MnUO4 (Imma): calculated and measured properties

Density
- lab: 7.54 g/cm³ (X-ray density)
- lab: 7.38 g/cm³ (directly measured, about 2% below X-ray density)
- lab: 7.57 g/cm³ (X-ray density)
- calculated, r2SCAN+U: 7.59 g/cm³
- calculated, r2SCAN+U+rVV10: 7.73 g/cm³
- calculated, PBE: 7.59 g/cm³
- calculated, r2SCAN+rVV10: 7.89 g/cm³

Volume
- lab: 13.06 Å³/atom (diffraction)
- calculated, PBE: 13.02 Å³/atom
- calculated, r2SCAN+U: 13.02 Å³/atom
- calculated, r2SCAN+rVV10: 12.52 Å³/atom
- calculated, r2SCAN+U+rVV10: 12.78 Å³/atom